With PBEsol+SOC, we obtain for PtTe2 (P-3m1) a volume of 24.4 Å³ per atom. Experiment gives it a volume of 24.43 Å³/atom (diffraction).